rhombohedral calcium carbonate (space group R3m, No. 160) by DFT (r2SCAN) → volume 11.3 Å³ per atom [experiment: CaCO3 (R-3c): volume 12.27 Å³/atom (diffraction)]
RhIrSi2 (space group P21/m) by DFT (r2SCAN) → largest atomic moment 0.15 μB, magnetisation 0.00 T, size of the spin polarisation at Fermi level 0.00 %, lead of parallel spins over the best other order -6 meV per magnetic atom